Simulation summary

compound	space group	case	theory	remark	result	lab value
BaCu$_2$InSe$_3$S	Cm	-4.5% uniaxial strain along [010]	r²SCAN	-	lattice constant a 8.753 Å; lattice constant b 9.191 Å; lattice constant c 6.562 Å; density 5.485 g/cm³; mean distance to the nearest neighbour 2.516 Å; shortest distance from Ba to its first shell of neighbours 3.143 Å	-
LaYAl$_2$O$_6$	P$\bar{3}$m1	-	SCAN	-	calculated band gap 4.13 eV	-
KRb5Cu2Br4	C2/m	-	HSE	-	bulk modulus 10 GPa	-
Ba$_2$CN$_2$H$_2$	P$\bar{3}$m1	-	GGA-PBEsol	-	elastic constant C33 70.73 GPa; elastic constant C44 2.92 GPa; Poisson's ratio (Hill average) 0.399; longitudinal speed of sound in a polycrystal 3.789 km/s; transverse speed of sound in a polycrystal 1.554 km/s; elastic Debye temperature 192.7 K	-
C$_4$Cl$_4$S$_3$	P$\bar{1}$	-	rVV10	-	volume 20.3 Å³ per atom	volume 21.18 Å³/atom (180 K, diffraction)
Y$_2$CrRu$_2$	Immm	-	GGA-PBEsol	-	formation energy -0.14 eV per atom	-
BaAgCuSe$_2$	Cmme	-	r²SCAN	doubtful	mean electron effective mass 0.48 electron masses	-
BaRh$_3$Cu$_2$	P6/mmm	-	HSEsol	-	bulk modulus 137 GPa	-
Mn$_5$Ni	Pmmm	-	MEAM (force field)	-	volume 12.3 Å³ per atom	-
V2WMn2	R-3m	-	r²SCAN	-	density of states within about 0.2 eV of the Fermi level 0.818 states/eV per atom; shear modulus (Hill average) 116.5 GPa; Young's modulus (Hill average) 303.8 GPa; elastic constant C11 406.2 GPa; elastic constant C12 168.6 GPa; elastic constant C13 195.6 GPa	-
CO$_2$ (carbon dioxide)	Pbcn	at 3 GPa	PET-MAD-S 1.6+D3(BJ) (machine-learned potential)	-	volume 11.9 Å³ per atom	CO2 (Pa-3) at ambient pressure: volume 14.82 Å³/atom (150 K, diffraction)
Nb4Mo3Ni2	P-3m1	-1.5% uniaxial strain along [1-100]	HISS	-	calculated band gap 0.00 eV	-
Pb$_2$ZrSnO$_6$	Pmm2	-	evGW@r2SCAN	-	calculated smallest direct gap 4.046 eV	-
Mn$_2$Fe$_3$Pt$_2$Co	Pmm2	-	r²SCAN	doubtful: it relaxed to a cell whose proportions differ from the given one's by over 8%	volume 13.5 Å³ per atom	-
Li8SnPbO8	Amm2	-	RS-DDH	-	calculated band gap 4.53 eV	-
ZnAs$_2$ (zinc diarsenide)	I4$_1$22	-	RPA@r2SCAN	-	energy relative to the P-3m1 structure -266.2 meV/atom	-
InAs (indium arsenide)	P$\bar{6}$m2	-	HSE	-	formation energy 0.32 eV per atom	InAs (F-43m): formation enthalpy -58.6 kJ/mol (298 K)
KCrSe$_2$	R$\bar{3}$m	-	WC	-	formation energy -0.82 eV per atom	-
MgZn$_4$SSe$_4$	R3m	-1.5% biaxial strain in the (10-10) plane	MACE-MPA-0 (machine-learned potential)	-	volume 23.3 Å³ per atom	-
Zr$_5$In$_2$Pb	I4/mmm	-	PET-OMat-S (machine-learned potential)	-	elastic constant C44 67.16 GPa; Poisson's ratio (Hill average) 0.308; longitudinal speed of sound in a polycrystal 4.150 km/s; transverse speed of sound in a polycrystal 2.186 km/s; elastic Debye temperature 257.2 K	-
NaLiTa$_2$O$_6$	R3	R3 order with 100% unlike pairs	SG4	-	volume 11.4 Å³ per atom	-
Ir$_3$Pt$_2$Ni	C2/m	-	HSE	without LO-TO splitting	highest zone-center phonon frequency 243 cm⁻¹	-
Ba2TiO2S2	P21/m	-	SOGGA	doubtful: it includes the strain energy of another functional's geometry	formation energy -2.48 eV per atom	-
SO$_2$ (sulfur dioxide)	Aea2	+0.8% uniaxial strain along [100]	rev-vdW-DF2	doubtful: two programs disagree under rev-vdW-DF2	volume 17.3 Å³ per atom	unstrained SO2 (Aea2): volume 18.45 Å³/atom (143 K, diffraction)